## ZnGaGeN₃ (Cm), temperature: 300, grain: 20
DFT (r2SCAN) results
phonon thermal conductivity κph in the direction where it is highest, from the Boltzmann equation with r2SCAN at 300 K: 79.42 W/m-K
directionally averaged lattice thermal conductivity κl at 300 K for a monoisotopic composition (Peierls–Boltzmann equation, r2SCAN): 81.32 W/m-K
four-phonon (4ph) share of scattering among the phonons responsible for heat transport at 300 K from the Peierls–Boltzmann equation in r2SCAN: 3.6 %
thermal-conductivity-weighted median phonon mean free path at 300 K from r2SCAN BTE calculations: 326.5 nm
lattice thermal conductivity κa at 300 K from r2SCAN BTE calculations: 73.25 W/m-K
BTE-calculated b-direction phonon thermal conductivity κph at 300 K in r2SCAN: 79.42 W/m-K

## Cd₂SbAs (Pca2₁)
r2SCAN+rVV10 results
phonon thermal conductivity κph in the direction where it is highest, from the Boltzmann equation with r2SCAN at 300 K: 1.19 W/m-K

## Sc2(CN2)3 (R-3c)
DFT (r2SCAN) results
phonon thermal conductivity κph in the direction where it is highest, from the Boltzmann equation with r2SCAN at 300 K: 6.68 W/m-K

## Cs₂Rb₂KTlCd₂Ga₂Se₈ (P2₁), temperature: 300
DFT (r2SCAN) results
phonon thermal conductivity κph in the direction where it is highest, from the Boltzmann equation with r2SCAN at 300 K: 0.32 W/m-K
directionally averaged lattice thermal conductivity κl at 300 K for a monoisotopic composition (Peierls–Boltzmann equation, r2SCAN): 0.24 W/m-K
four-phonon (4ph) share of scattering among the phonons responsible for heat transport at 300 K from the Peierls–Boltzmann equation in r2SCAN: 18.0 %
thermal-conductivity-weighted median phonon mean free path at 300 K from r2SCAN BTE calculations: 6.5 nm
lattice thermal conductivity κa at 300 K from r2SCAN BTE calculations: 0.18 W/m-K
BTE-calculated b-direction phonon thermal conductivity κph at 300 K in r2SCAN: 0.32 W/m-K

## Sr2Sn (Pnma), temperature: 300
DFT (r2SCAN) results
phonon thermal conductivity κph in the direction where it is highest, from the Boltzmann equation with r2SCAN at 300 K: 1.08 W/m-K
directionally averaged lattice thermal conductivity κl at 300 K for a monoisotopic composition (Peierls–Boltzmann equation, r2SCAN): 1.06 W/m-K
four-phonon (4ph) share of scattering among the phonons responsible for heat transport at 300 K from the Peierls–Boltzmann equation in r2SCAN: 8.9 %
thermal-conductivity-weighted median phonon mean free path at 300 K from r2SCAN BTE calculations: 11.5 nm
lattice thermal conductivity κa at 300 K from r2SCAN BTE calculations: 1.01 W/m-K
BTE-calculated b-direction phonon thermal conductivity κph at 300 K in r2SCAN: 1.08 W/m-K

## KSr₂Hg₂V₃O₁₂ (I4₁/acd), temperature: 300
DFT (r2SCAN) results
phonon thermal conductivity κph in the direction where it is highest, from the Boltzmann equation with r2SCAN at 300 K: 1.44 W/m-K
directionally averaged lattice thermal conductivity κl at 300 K for a monoisotopic composition (Peierls–Boltzmann equation, r2SCAN): 1.31 W/m-K
four-phonon (4ph) share of scattering among the phonons responsible for heat transport at 300 K from the Peierls–Boltzmann equation in r2SCAN: 10.1 %
thermal-conductivity-weighted median phonon mean free path at 300 K from r2SCAN BTE calculations: 8.9 nm
lattice thermal conductivity κa at 300 K from r2SCAN BTE calculations: 1.44 W/m-K
BTE-calculated b-direction phonon thermal conductivity κph at 300 K in r2SCAN: 1.44 W/m-K

## CaCd₂Sb₂ (P3̄m1), temperature: 300
r2SCAN+rVV10 results
phonon thermal conductivity κph in the direction where it is highest, from the Boltzmann equation with r2SCAN at 300 K: 2.37 W/m-K
directionally averaged lattice thermal conductivity κl at 300 K for a monoisotopic composition (Peierls–Boltzmann equation, r2SCAN): 2.18 W/m-K
four-phonon (4ph) share of scattering among the phonons responsible for heat transport at 300 K from the Peierls–Boltzmann equation in r2SCAN: 16.0 %
thermal-conductivity-weighted median phonon mean free path at 300 K from r2SCAN BTE calculations: 38.1 nm
lattice thermal conductivity κa at 300 K from r2SCAN BTE calculations: 2.37 W/m-K
BTE-calculated b-direction phonon thermal conductivity κph at 300 K in r2SCAN: 2.37 W/m-K
lab value: thermal conductivity 1.06 W/(m K) (295 K, less the electrons' part, measured total less a negligible Wiedemann-Franz part)

## AuAlO2 (R-3m), temperature: 300
DFT (r2SCAN) results
phonon thermal conductivity κph in the direction where it is highest, from the Boltzmann equation with r2SCAN at 300 K: 40.82 W/m-K
directionally averaged lattice thermal conductivity κl at 300 K for a monoisotopic composition (Peierls–Boltzmann equation, r2SCAN): 39.02 W/m-K
four-phonon (4ph) share of scattering among the phonons responsible for heat transport at 300 K from the Peierls–Boltzmann equation in r2SCAN: 11.9 %
thermal-conductivity-weighted median phonon mean free path at 300 K from r2SCAN BTE calculations: 48.7 nm
lattice thermal conductivity κa at 300 K from r2SCAN BTE calculations: 40.82 W/m-K
BTE-calculated b-direction phonon thermal conductivity κph at 300 K in r2SCAN: 40.82 W/m-K

## AgZn2AlO4 (I-42m)
DFT (r2SCAN) results
phonon thermal conductivity κph in the direction where it is highest, from the Boltzmann equation with r2SCAN at 300 K: 4.56 W/m-K

## ScGaO₃ (P6₃cm)
DFT (r2SCAN) results
phonon thermal conductivity κph in the direction where it is highest, from the Boltzmann equation with r2SCAN at 300 K: 13.40 W/m-K

## MgNb2O6 (Pbcn)
DFT (r2SCAN) results
phonon thermal conductivity κph in the direction where it is highest, from the Boltzmann equation with r2SCAN at 300 K: 8.18 W/m-K

## La3Ga2AlCr2O12 (I41/acd), temperature: 300
DFT (r2SCAN) results
remark: without scattering by spins
phonon thermal conductivity κph in the direction where it is highest, from the Boltzmann equation with r2SCAN at 300 K: 9.33 W/m-K
directionally averaged lattice thermal conductivity κl at 300 K for a monoisotopic composition (Peierls–Boltzmann equation, r2SCAN): 8.77 W/m-K
lattice thermal conductivity κa at 300 K from r2SCAN BTE calculations: 8.47 W/m-K
BTE-calculated b-direction phonon thermal conductivity κph at 300 K in r2SCAN: 8.47 W/m-K
c-axis lattice thermal conductivity at 300 K from the Boltzmann transport equation with r2SCAN: 9.33 W/m-K

## BiTa₃S₆ (P6₃/mcm), temperature: 300
DFT (r2SCAN) results
phonon thermal conductivity κph in the direction where it is highest, from the Boltzmann equation with r2SCAN at 300 K: 12.07 W/m-K
directionally averaged lattice thermal conductivity κl at 300 K for a monoisotopic composition (Peierls–Boltzmann equation, r2SCAN): 9.13 W/m-K
four-phonon (4ph) share of scattering among the phonons responsible for heat transport at 300 K from the Peierls–Boltzmann equation in r2SCAN: 9.4 %
thermal-conductivity-weighted median phonon mean free path at 300 K from r2SCAN BTE calculations: 61.1 nm
lattice thermal conductivity κa at 300 K from r2SCAN BTE calculations: 12.07 W/m-K
BTE-calculated b-direction phonon thermal conductivity κph at 300 K in r2SCAN: 12.07 W/m-K

## CdSbAs (Pna2₁), temperature: 300
DFT (r2SCAN) results
phonon thermal conductivity κph in the direction where it is highest, from the Boltzmann equation with r2SCAN at 300 K: 3.64 W/m-K
directionally averaged lattice thermal conductivity κl at 300 K for a monoisotopic composition (Peierls–Boltzmann equation, r2SCAN): 3.37 W/m-K
four-phonon (4ph) share of scattering among the phonons responsible for heat transport at 300 K from the Peierls–Boltzmann equation in r2SCAN: 11.3 %
thermal-conductivity-weighted median phonon mean free path at 300 K from r2SCAN BTE calculations: 171.5 nm
lattice thermal conductivity κa at 300 K from r2SCAN BTE calculations: 3.28 W/m-K
BTE-calculated b-direction phonon thermal conductivity κph at 300 K in r2SCAN: 3.13 W/m-K

## half-Heusler HfPtGe (F-43m), temperature: 300
DFT (r2SCAN) results
phonon thermal conductivity κph in the direction where it is highest, from the Boltzmann equation with r2SCAN at 300 K: 18.57 W/m-K
directionally averaged lattice thermal conductivity κl at 300 K for a monoisotopic composition (Peierls–Boltzmann equation, r2SCAN): 19.15 W/m-K
four-phonon (4ph) share of scattering among the phonons responsible for heat transport at 300 K from the Peierls–Boltzmann equation in r2SCAN: 4.0 %
thermal-conductivity-weighted median phonon mean free path at 300 K from r2SCAN BTE calculations: 78.3 nm
lattice thermal conductivity κa at 300 K from r2SCAN BTE calculations: 18.57 W/m-K
BTE-calculated b-direction phonon thermal conductivity κph at 300 K in r2SCAN: 18.57 W/m-K

## Mg₁₁HgAs₈ (I4₁), temperature: 300
r2SCAN+rVV10 results
phonon thermal conductivity κph in the direction where it is highest, from the Boltzmann equation with r2SCAN at 300 K: 1.04 W/m-K
directionally averaged lattice thermal conductivity κl at 300 K for a monoisotopic composition (Peierls–Boltzmann equation, r2SCAN): 1.00 W/m-K
four-phonon (4ph) share of scattering among the phonons responsible for heat transport at 300 K from the Peierls–Boltzmann equation in r2SCAN: 8.4 %
thermal-conductivity-weighted median phonon mean free path at 300 K from r2SCAN BTE calculations: 114.5 nm
lattice thermal conductivity κa at 300 K from r2SCAN BTE calculations: 1.04 W/m-K
BTE-calculated b-direction phonon thermal conductivity κph at 300 K in r2SCAN: 1.04 W/m-K

## Te₇S₂ (C2), temperature: 300
r2SCAN+rVV10 results
phonon thermal conductivity κph in the direction where it is highest, from the Boltzmann equation with r2SCAN at 300 K: 1.03 W/m-K
directionally averaged lattice thermal conductivity κl at 300 K for a monoisotopic composition (Peierls–Boltzmann equation, r2SCAN): 0.71 W/m-K
four-phonon (4ph) share of scattering among the phonons responsible for heat transport at 300 K from the Peierls–Boltzmann equation in r2SCAN: 12.5 %
thermal-conductivity-weighted median phonon mean free path at 300 K from r2SCAN BTE calculations: 12.8 nm
lattice thermal conductivity κa at 300 K from r2SCAN BTE calculations: 0.77 W/m-K
BTE-calculated b-direction phonon thermal conductivity κph at 300 K in r2SCAN: 0.68 W/m-K

## Zn₂AlTaN₄ (I4̄), temperature: 300
DFT (r2SCAN) results
phonon thermal conductivity κph in the direction where it is highest, from the Boltzmann equation with r2SCAN at 300 K: 47.80 W/m-K
directionally averaged lattice thermal conductivity κl at 300 K for a monoisotopic composition (Peierls–Boltzmann equation, r2SCAN): 48.39 W/m-K
four-phonon (4ph) share of scattering among the phonons responsible for heat transport at 300 K from the Peierls–Boltzmann equation in r2SCAN: 5.3 %
thermal-conductivity-weighted median phonon mean free path at 300 K from r2SCAN BTE calculations: 246.8 nm
lattice thermal conductivity κa at 300 K from r2SCAN BTE calculations: 46.18 W/m-K
BTE-calculated b-direction phonon thermal conductivity κph at 300 K in r2SCAN: 46.18 W/m-K

## HgZnGeTe₄ (I4̄), temperature: 300
r2SCAN+rVV10 results
phonon thermal conductivity κph in the direction where it is highest, from the Boltzmann equation with r2SCAN at 300 K: 1.60 W/m-K
directionally averaged lattice thermal conductivity κl at 300 K for a monoisotopic composition (Peierls–Boltzmann equation, r2SCAN): 1.53 W/m-K
four-phonon (4ph) share of scattering among the phonons responsible for heat transport at 300 K from the Peierls–Boltzmann equation in r2SCAN: 14.6 %
thermal-conductivity-weighted median phonon mean free path at 300 K from r2SCAN BTE calculations: 72.0 nm
lattice thermal conductivity κa at 300 K from r2SCAN BTE calculations: 1.48 W/m-K
BTE-calculated b-direction phonon thermal conductivity κph at 300 K in r2SCAN: 1.48 W/m-K

## CdGeN₂ (I4̄2d), temperature: 300
DFT (r2SCAN) results
phonon thermal conductivity κph in the direction where it is highest, from the Boltzmann equation with r2SCAN at 300 K: 28.04 W/m-K
directionally averaged lattice thermal conductivity κl at 300 K for a monoisotopic composition (Peierls–Boltzmann equation, r2SCAN): 28.34 W/m-K
four-phonon (4ph) share of scattering among the phonons responsible for heat transport at 300 K from the Peierls–Boltzmann equation in r2SCAN: 4.9 %
thermal-conductivity-weighted median phonon mean free path at 300 K from r2SCAN BTE calculations: 370.6 nm
lattice thermal conductivity κa at 300 K from r2SCAN BTE calculations: 28.04 W/m-K
BTE-calculated b-direction phonon thermal conductivity κph at 300 K in r2SCAN: 28.04 W/m-K

## Cu₃TaTe₄ (P4̄3m), temperature: 300
DFT (r2SCAN) results
phonon thermal conductivity κph in the direction where it is highest, from the Boltzmann equation with r2SCAN at 300 K: 4.43 W/m-K
directionally averaged lattice thermal conductivity κl at 300 K for a monoisotopic composition (Peierls–Boltzmann equation, r2SCAN): 4.48 W/m-K
4-phonon to total scattering rate ratio τ_4ph⁻¹/τ_tot⁻¹ for heat-carrying modes at 300 K (r2SCAN): 8 %
thermal-conductivity-weighted median phonon mean free path at 300 K from r2SCAN BTE calculations: 69.1 nm
lattice thermal conductivity κa at 300 K from r2SCAN BTE calculations: 4.43 W/m-K
BTE-calculated b-direction phonon thermal conductivity κph at 300 K in r2SCAN: 4.43 W/m-K

## Sn₂TeSe (P2₁/c), temperature: 300
r2SCAN+rVV10 results
phonon thermal conductivity κph in the direction where it is highest, from the Boltzmann equation with r2SCAN at 300 K: 1.40 W/m-K
directionally averaged lattice thermal conductivity κl at 300 K for a monoisotopic composition (Peierls–Boltzmann equation, r2SCAN): 1.01 W/m-K
four-phonon (4ph) share of scattering among the phonons responsible for heat transport at 300 K from the Peierls–Boltzmann equation in r2SCAN: 14.6 %
thermal-conductivity-weighted median phonon mean free path at 300 K from r2SCAN BTE calculations: 11.3 nm
lattice thermal conductivity κa at 300 K from r2SCAN BTE calculations: 1.09 W/m-K
BTE-calculated b-direction phonon thermal conductivity κph at 300 K in r2SCAN: 0.66 W/m-K

## MnAlSi (I4mm), temperature: 300, grain: 20
r2SCAN+rVV10 results
phonon thermal conductivity κph in the direction where it is highest, from the Boltzmann equation with r2SCAN at 300 K: 39.09 W/m-K
directionally averaged lattice thermal conductivity κl at 300 K for a monoisotopic composition (Peierls–Boltzmann equation, r2SCAN): 37.61 W/m-K
four-phonon (4ph) share of scattering among the phonons responsible for heat transport at 300 K from the Peierls–Boltzmann equation in r2SCAN: 5.2 %
thermal-conductivity-weighted median phonon mean free path at 300 K from r2SCAN BTE calculations: 30.3 nm
lattice thermal conductivity κa at 300 K from r2SCAN BTE calculations: 39.09 W/m-K
BTE-calculated b-direction phonon thermal conductivity κph at 300 K in r2SCAN: 39.09 W/m-K

## CdInPS (R3m), temperature: 300
DFT (r2SCAN) results
phonon thermal conductivity κph in the direction where it is highest, from the Boltzmann equation with r2SCAN at 300 K: 18.65 W/m-K
directionally averaged lattice thermal conductivity κl at 300 K for a monoisotopic composition (Peierls–Boltzmann equation, r2SCAN): 19.00 W/m-K
four-phonon (4ph) share of scattering among the phonons responsible for heat transport at 300 K from the Peierls–Boltzmann equation in r2SCAN: 24.0 %
thermal-conductivity-weighted median phonon mean free path at 300 K from r2SCAN BTE calculations: 230.3 nm
lattice thermal conductivity κa at 300 K from r2SCAN BTE calculations: 18.65 W/m-K
BTE-calculated b-direction phonon thermal conductivity κph at 300 K in r2SCAN: 18.65 W/m-K

## zinc-blende ZnO, temperature: 300
DFT (r2SCAN) results
phonon thermal conductivity κph in the direction where it is highest, from the Boltzmann equation with r2SCAN at 300 K: 53.00 W/m-K
directionally averaged lattice thermal conductivity κl at 300 K for a monoisotopic composition (Peierls–Boltzmann equation, r2SCAN): 59.53 W/m-K
four-phonon (4ph) share of scattering among the phonons responsible for heat transport at 300 K from the Peierls–Boltzmann equation in r2SCAN: 13.8 %
thermal-conductivity-weighted median phonon mean free path at 300 K from r2SCAN BTE calculations: 122.4 nm
lattice thermal conductivity κa at 300 K from r2SCAN BTE calculations: 53.00 W/m-K
BTE-calculated b-direction phonon thermal conductivity κph at 300 K in r2SCAN: 53.00 W/m-K
lab value: ZnO (wurtzite, P63mc): thermal conductivity 60 W/(m K) (in the basal plane)

## Pd₃Pt₅Se₈ (Pm), temperature: 300, grain: 50
DFT (r2SCAN) results
phonon thermal conductivity κph in the direction where it is highest, from the Boltzmann equation with r2SCAN at 300 K: 13.50 W/m-K
directionally averaged lattice thermal conductivity κl at 300 K for a monoisotopic composition (Peierls–Boltzmann equation, r2SCAN): 12.13 W/m-K
four-phonon (4ph) share of scattering among the phonons responsible for heat transport at 300 K from the Peierls–Boltzmann equation in r2SCAN: 10.1 %
thermal-conductivity-weighted median phonon mean free path at 300 K from r2SCAN BTE calculations: 157.1 nm
lattice thermal conductivity κa at 300 K from r2SCAN BTE calculations: 13.41 W/m-K
BTE-calculated b-direction phonon thermal conductivity κph at 300 K in r2SCAN: 10.45 W/m-K

## Be₂SnSiP₄ (I4̄)
DFT (r2SCAN) results
phonon thermal conductivity κph in the direction where it is highest, from the Boltzmann equation with r2SCAN at 300 K: 46.24 W/m-K
κL(isotopically pure)/κL(natural) − 1 (r2SCAN, 300 K): 10.1 %

## SnGeTeSe (R3m), temperature: 300
r2SCAN+rVV10 results
phonon thermal conductivity κph in the direction where it is highest, from the Boltzmann equation with r2SCAN at 300 K: 2.38 W/m-K
directionally averaged lattice thermal conductivity κl at 300 K for a monoisotopic composition (Peierls–Boltzmann equation, r2SCAN): 2.04 W/m-K
four-phonon (4ph) share of scattering among the phonons responsible for heat transport at 300 K from the Peierls–Boltzmann equation in r2SCAN: 13.4 %
thermal-conductivity-weighted median phonon mean free path at 300 K from r2SCAN BTE calculations: 9.3 nm
lattice thermal conductivity κa at 300 K from r2SCAN BTE calculations: 2.38 W/m-K
BTE-calculated b-direction phonon thermal conductivity κph at 300 K in r2SCAN: 2.38 W/m-K

## MgAlSiP3 (C222), temperature: 300
DFT (r2SCAN) results
phonon thermal conductivity κph in the direction where it is highest, from the Boltzmann equation with r2SCAN at 300 K: 39.43 W/m-K
directionally averaged lattice thermal conductivity κl at 300 K for a monoisotopic composition (Peierls–Boltzmann equation, r2SCAN): 35.39 W/m-K
four-phonon (4ph) share of scattering among the phonons responsible for heat transport at 300 K from the Peierls–Boltzmann equation in r2SCAN: 6.6 %
thermal-conductivity-weighted median phonon mean free path at 300 K from r2SCAN BTE calculations: 202.0 nm
lattice thermal conductivity κa at 300 K from r2SCAN BTE calculations: 30.69 W/m-K
BTE-calculated b-direction phonon thermal conductivity κph at 300 K in r2SCAN: 39.43 W/m-K

## Cd₂SeS (Pmc2₁)
DFT (r2SCAN) results
phonon thermal conductivity κph in the direction where it is highest, from the Boltzmann equation with r2SCAN at 300 K: 7.99 W/m-K
r2SCAN lattice thermal conductivity for 50 nm grains normalized to the bulk value at 300 K: 30 %

## HgZnI₄ (I4₁cd), temperature: 300
DFT (r2SCAN) results
phonon thermal conductivity κph in the direction where it is highest, from the Boltzmann equation with r2SCAN at 300 K: 0.18 W/m-K
directionally averaged lattice thermal conductivity κl at 300 K for a monoisotopic composition (Peierls–Boltzmann equation, r2SCAN): 0.15 W/m-K
four-phonon (4ph) share of scattering among the phonons responsible for heat transport at 300 K from the Peierls–Boltzmann equation in r2SCAN: 18.0 %
thermal-conductivity-weighted median phonon mean free path at 300 K from r2SCAN BTE calculations: 12.3 nm
lattice thermal conductivity κa at 300 K from r2SCAN BTE calculations: 0.13 W/m-K
BTE-calculated b-direction phonon thermal conductivity κph at 300 K in r2SCAN: 0.13 W/m-K

## Cu2GaBS4 (I-4)
DFT (r2SCAN) results
phonon thermal conductivity κph in the direction where it is highest, from the Boltzmann equation with r2SCAN at 300 K: 7.14 W/m-K